DFT results

Sc3SnC (Pm-3m) by r2SCAN → phonon-limited resistivity at 300 K 25.5 μΩ cm
NaSrCu2P2 (P-3m1) by PBEsol → phonon-limited resistivity at 300 K 13.5 μΩ cm
SrPtP (P63/mmc) by PBEsol → phonon-limited resistivity at 300 K 35.0 μΩ cm
Ca2Ni2GaC (Immm) by r2SCAN → phonon-limited resistivity at 300 K 12.2 μΩ cm
MgRh3Al2 (P-3m1) by r2SCAN → phonon-limited resistivity at 300 K 2.9 μΩ cm
NbMo2Ge (P42/mmc) by r2SCAN → phonon-limited resistivity at 300 K 22.6 μΩ cm
HfSiS (P4/nmm) by r2SCAN → phonon-limited resistivity at 300 K 16.9 μΩ cm; vs measured: resistivity = 33 μΩ cm (PbFCl-type tetragonal, single crystal, in the basal plane, 300 K, electrical transport)
TiTc (Pm-3m) by r2SCAN → phonon-limited resistivity at 300 K 8.1 μΩ cm
CaMgAg2 (Fm-3m) by r2SCAN → phonon-limited resistivity at 300 K 15.0 μΩ cm
211 MAX phase Ta2AlC by r2SCAN → phonon-limited resistivity at 300 K 13.3 μΩ cm; vs measured: resistivity = 23 μΩ cm (273 K)
ThTc2Si2 (I4/mmm) by r2SCAN → phonon-limited resistivity at 300 K 39.2 μΩ cm
LiRuAs (P4/nmm) by r2SCAN → phonon-limited resistivity at 300 K 23.3 μΩ cm
BaIr2BP (P4/nmm) by r2SCAN → phonon-limited resistivity at 300 K 58.3 μΩ cm
NaPd2Si2 (I4/mmm) by PBEsol → phonon-limited resistivity at 300 K 15.8 μΩ cm
LiPdH2 (P4/mmm) by r2SCAN → phonon-limited resistivity at 300 K 6.8 μΩ cm
LiMgPd2 (Fm-3m) by r2SCAN → phonon-limited resistivity at 300 K 3.0 μΩ cm
ZrCu2Be3 (P6/mmm) by r2SCAN → phonon-limited resistivity at 300 K 16.2 μΩ cm
Ba2Ru2AuB2 (I4/mmm) by PBEsol → phonon-limited resistivity at 300 K 87.9 μΩ cm
Co2P (Fm-3m) by r2SCAN → phonon-limited resistivity at 300 K 4.6 μΩ cm
Sc3WC4 (I4/mmm) by PBEsol → phonon-limited resistivity at 300 K 18.4 μΩ cm
Ca2N (P-3m1) by PBEsol → phonon-limited resistivity at 300 K 9.8 μΩ cm
D022-TiGa3 by r2SCAN → phonon-limited resistivity at 300 K 11.9 μΩ cm
fluorite-type LaH2 by r2SCAN → phonon-limited resistivity at 300 K 21.1 μΩ cm; vs measured: resistivity = 30 μΩ cm (295 K)
Pd2Hg (Cmmm) by r2SCAN → phonon-limited resistivity at 300 K 6.6 μΩ cm